According to DFT-r2SCAN, YLuTa2O8 (space group P2) has a theoretical Eg of 4.65 eV.

According to PBE+D3, tetragonal CdMgSi2As4 (space group I-4) has a ΔEf of -0.24 eV atom⁻¹.

According to DFT-r2SCAN, substitutional gallium on the carbon site in tetragonal Ge5C (space group I-4m2) (site fraction 1/5) has an energy of substitution of -2.97 eV.

At the DFT-PBE level, cubic intermetallic LiIrAl2 (space group Fm-3m) shows an a-axis length of 6.041 Å. When it is measured, a = 6.006 Å (diffraction).

At the DFT-r2SCAN level, a (110)-oriented surface of tetragonal intermetallic RuCoPtNi (space group P4mm) (slab thickness = 7.4 Å) (remark: doubtful) shows a work function φ of 4.98 eV.

According to PET-MAD-S 1.6 (machine-learned potential), In substituting for Ge (site 1 of 2) in SnGe2SeTe2 (space group Cm) (1 in 8) has an energy of substitution of -0.76 eV.

At the PET-OMat-S (machine-learned potential) level, cubic lithium strontium aluminum phosphide (LiSrAl3P4) (space group P-43m) shows a K0 of 58 GPa.

According to r2SCAN+rVV10, trigonal ordered Ge0.375Si0.625 (space group P3m1) has a theoretical max. energy gap near EF of 0.544 eV and a theoretical electronic gap between occupied and empty levels of 0.544 eV.

According to GFN1-xTB (tight binding), substitutional tin on the germanium site in monoclinic ordered Ge0.125Si0.875 (space group Pm) (site fraction 1/4) has a theoretical max. energy gap near EF of 0.294 eV and a theoretical electronic gap between occupied and empty levels of 0.294 eV.

At the DFT-PBEsol level, a neutral strontium-site vacancy in cubic Laves phase Pd2Sr (space group Fd-3m) (supercell size: 24 atoms, chemical potential limit: Pd-rich) shows a defect formation enthalpy ΔHf of 0.16 eV.

According to DFT-PBEsol, a (11-20)-oriented surface of GaCr2C MAX phase (space group P63/mmc) (slab thickness = 5.7 Å) (remark: doubtful) has a work function φ of 4.25 eV.

According to MS2, a two-dimensional crystal of rhombohedral BiSbSTe2 (space group R3m) (1 ML) (remark: doubtful) has an ionisation energy of 4.97 eV.

At the revPBE+D3(BJ) level, substitutional carbon on the nitrogen site (site 6 of 6) in monoclinic ordered Ga0.5Al0.5N (space group Pm) (site fraction 1/12) (remark: doubtful: it includes the strain energy of another functional's geometry) shows an energy of substitution of 3.66 eV.

According to DFT-r2SCAN, trigonal C2Si (space group P3m1) has a ΔEf of 0.21 eV atom⁻¹.

At the DFT (LDA) level, a neutral antimony-on-bismuth antisite defect (site 3 of 3) in trigonal GeBi3SbTe7 (space group P3m1) (36-atom host supercell, chemical potentials taken from the elemental phases) (remark: doubtful: it includes the strain energy of another functional's geometry) shows a defect formation enthalpy ΔHf of 0.25 eV.

According to DFT-r2SCAN, Rb2PtI6 (space group Fm-3m) has an a-axis length of 11.38 Å, a theoretical density of 5.088 g/cm^3, an average distance from each atom to its closest neighbor of 2.989 Å and a minimum nearest-neighbour distance of 2.694 Å. In the lab, it shows a = 11.217 Å (diffraction).

According to DFT-PBEsol, triclinic SnHfSe2S2 (space group P1) has an average distance from Se to its 3 nearest neighbors of 2.695 Å.

According to DFT-r2SCAN, substitutional antimony on the germanium site in orthorhombic LiGe2N3 (space group Cmc21) (site fraction 1/12) has an a-axis length of 9.614 Å, a unit-cell edge length b of 5.549 Å, a c of 5.113 Å, a mean dopant–neighbour distance over the 4 closest atoms of 2.077 Å and an atomic volume change ΔΩ/Ω0 of 2.731 %.

At the rSCAN level, rhombohedral Pb2PF (space group R-3m) shows a N(E) within ~0.4 eV of EF of 0.042 states/eV per atom.

At the SevenNet-l3i5 (machine-learned potential) level, cubic chromium nickel sulfide (CrNi2S4) (space group Fd-3m) shows a G_VRH of 17.03 GPa, an isotropic Young's modulus in the Voigt–Reuss–Hill (VRH) scheme of 47.77 GPa, a stiffness matrix element C11 of 105.4 GPa, a stiffness matrix element C12 of 69.98 GPa, a stiffness matrix element C44 of 16.59 GPa and a largest normal-mode wavenumber at the simulation cell's Brillouin-zone center of 319.9 cm^-1.

At the HSEsol level, a (001)-oriented surface of monoclinic ordered Hf0.5Ti0.5O2 (space group P2/c) (slab thickness = 5.1 Å) shows an ionisation energy of 7.18 eV.

At the HSE06@PBE level, a sheet of PbSn3O4 (space group Pmm2) (2 layers) (remark: doubtful) shows an ionisation energy of 5.43 eV.

At the r2SCAN+D3(BJ) level, a (110)-oriented surface of NaCl-type LiI (slab thickness = 12.8 Å) (remark: doubtful: it includes the strain energy of another functional's geometry) shows a specific surface energy of 0.32 J/m2.

According to PET-OMAD-S (machine-learned potential), trigonal GaIn2Te2Se (space group P3m1) has a K0 of 47 GPa.